formula; symmetry; functional; remark; energy of formation [eV per atom]; measured
CsCu2I3; Cmcm, no. 63; optB88-vdW; -; -0.66; -
PbVO3Cl; Pnma, no. 62; PBE; -; -1.89; -
H3PO4; P21/c; revTPSS; it relaxed far from the starting structure; -1.44; formation enthalpy = -1279 kJ/mol (298.15 K)
Ca3Cr2Si3O12; Ia-3d; r2SCANh; -; -3.14; formation enthalpy = -6034.6 kJ/mol (uvarovite, 298 K)
K2B4O7; P-1; BEEF-vdW, with its ensemble's spread; -; -2.38; K2B4O7 (phase not stated): formation enthalpy = -796.9 kcal/mol (polycrystal, 298 K, solution calorimetry)
HgSO4; Pmn21; optB86b-vdW; -; -1.08; formation enthalpy = -707.4 kJ/mol (powder, standard thermochemical table)
Bi2MnTe4; R-3m, no. 166; r2SCAN+D3; D3 may have made this false; -0.36; -
beta-Nb3Br8; -; vdW-DF3-opt2; -; -0.97; -
TlHgCl3; Pnma; r2SCAN, corrected for spin-orbit coupling; -; -0.94; -
Cu3PS4; Pmn21, no. 31; r2SCAN+D3; -; -0.37; -
RuO2; P42/mnm, no. 136; PBE; -; -1.02; formation enthalpy = -305 kJ/mol, or -1.054 eV/atom
calcite-type MnCO3; -; vdW-DF-cx; -; -1.49; formation enthalpy = -894 kJ/mol (trigonal, 298 K)
Ag2Nb(S2)(P2S6); Pnma, no. 62; SCAN; -; -0.48; -
double perovskite Ba2GdNbO6; I4/m, no. 87; RPBE; -; -2.88; -
ferroelectric LiNbO3; -; r2SCAN; -; -2.80; formation enthalpy = -1342 kJ/mol (rhombohedral, powder, 298 K, oxide melt solution calorimetry with thermochemical cycle)
CdI2-type CoBr2; -; r2SCAN; -; -0.64; formation enthalpy = -55.5 kcal/mol (298 K)
Li2SiO3; Cmc21, no. 36; r2SCAN+rVV10; -; -2.77; formation enthalpy = -1648.5 kJ/mol (298 K)
CoB; Pnma; revPBE; -; -0.37; -
CuNb3O8; P21/c, no. 14; PBE+D3; -; -2.33; -
Re2P; Pnma, no. 62; vdW-DF3-opt2; -; -0.30; -
SrB6; Pm-3m, no. 221; LDA; -; -0.46; formation enthalpy = -50.4 kcal/mol (298 K)
alpha-Na2B4O7; P-1, no. 2; LDA; -; -2.63; formation enthalpy = -777.7 kcal/mol, or -2.594 eV/atom (298 K, crystalline)
BaV6O11; P63/mmc, no. 194; r2SCAN; -; -2.80; -
Rb4Ge(P2S6)2; C2/c, no. 15; HSE06; -; -0.76; -
Rb3Sb2Br9; P-3m1, no. 164; optB88-vdW; -; -1.19; -
Eu9MgB20O41S2; P63/m; PBE+D3; -; -2.69; -
Mo2N; I41/amd, no. 141; vdW-DF-cx; -; -0.42; formation enthalpy = -81.9 kJ/mol (at 298 K, by combustion calorimetry)
CsSnI3; Pnma, no. 62; BLYP; it relaxed far from the starting structure; -0.99; -
Ca5(BO3)3F; Cm, no. 8; PBE; -; -3.00; -
cubic Laves phase PrPt2; -; PBE; -; -1.01; -
fluorite-type LuH2; Fm-3m; revPBE; -; -0.57; formation enthalpy = -49.5 kcal/mol (from dissociation pressures)
L12 Mn3Ir; Pm-3m; vdW-DF3-opt2; -; -0.19; -